formula & symmetry & system & theory & remark & top zone-centre optical mode [cm-1] & lab value \\
\hline
BaMoF$_{6}$ & R$\bar{3}$m & - & r²SCAN & without LO-TO splitting & 616 & - \\
Ir$_{2}$SnPb$_{3}$ & Pn$\bar{3}$m & shear strain of +1.5% between the [001] and [110] directions & PET-OMAD-S+D3(BJ) (machine-learned potential) & without LO-TO splitting & 152 & - \\
AlB2-type ZrB2 & P6/mmm & -2.4% uniaxial strain along [1-100], other dimensions held & SevenNet-l3i5 (machine-learned potential) & without LO-TO splitting & 801 & - \\
InAl4N3As2 & I-4m2 & - & PET-OMAD-S (machine-learned potential) & without LO-TO splitting & 615 & - \\
Ga$_{2}$InB$_{2}$P$_{5}$ & Cm & - & r²SCAN & without LO-TO splitting & 667 & - \\
AlB$_{4}$P$_{4}$Sb & Imm2 & - & r²SCAN & without LO-TO splitting & 737 & - \\
BeZn$_{3}$Te$_{4}$ & P$\bar{4}$3m & biaxial ε$_{∥}$ = -0.75%, (111) plane & PBEsol+D3(BJ) & without LO-TO splitting & 463 & - \\
Cs2ZnF5 & P4/mmm & -1% biaxial strain in the (001) plane & r²SCAN & without LO-TO splitting & 477 & - \\
Ti2PtAl3 & R-3m & - & HSE & without LO-TO splitting & 545 & - \\
CaNi$_{2}$Si & R$\bar{3}$m & - & GGA-PBEsol & without LO-TO splitting & 391 & - \\
GaAl3P3As & Pmm2 & - & PET-OMAD-S (machine-learned potential) & without LO-TO splitting & 449 & - \\
V8Rh & I4/mmm & +2.4% uniaxial strain along [001] & GGA-PBEsol & without LO-TO splitting & 326 & - \\
Zr$_{3}$ScAg$_{4}$ & I4mm & - & GGA-PBEsol & without LO-TO splitting & 233 & - \\
orthorhombic TiCrRu₅Ir & No. 38 & at 12 GPa & PET-OMat-S (machine-learned potential) & without LO-TO splitting & 255 & - \\
Mo$_{3}$WN$_{2}$ & Pmm2 & - & GGA-PBEsol & without LO-TO splitting & 595 & - \\
CsLaS$_{2}$ & R$\bar{3}$m & - & r²SCAN & without LO-TO splitting & 243 & - \\
CuAl2-type CuIn$_{2}$ & - & - & GGA-PBEsol & without LO-TO splitting & 182 & - \\
trigonal Ge₆SSeTe₄ & P3m1, trigonal & - & rVV10 & without LO-TO splitting & 215 & - \\
Ag$_{5}$In & P$\bar{6}$m2 & - & GGA-PBEsol & without LO-TO splitting & 172 & - \\
ZnCN2 & I-42d & -1.5% uniaxial strain along [110] & r²SCAN & without LO-TO splitting & 2112 & - \\
3R-WS2 & R3m & +6.75% shear strain between [11-20] and [0001] & rVV10 & without LO-TO splitting & 412 & unstrained WS2 (P63/mmc): highest zone-centre phonon 438.3 cm⁻¹ (powder, 300 K, infrared reflectance) \\
CsRbTe2 & Pmc21 & +2% biaxial strain in the (001) plane, other dimensions held & GGA-PBEsol & without LO-TO splitting & 157 & - \\
ZrPt$_{2}$ & I4/mmm & - & GGA-PBEsol & without LO-TO splitting & 168 & - \\
NaLiZrSe$_{3}$ & C2/m & biaxial ε$_{∥}$ = +0.8%, (001) plane & PET-MAD-S 1.6 (machine-learned potential) & without LO-TO splitting & 277 & - \\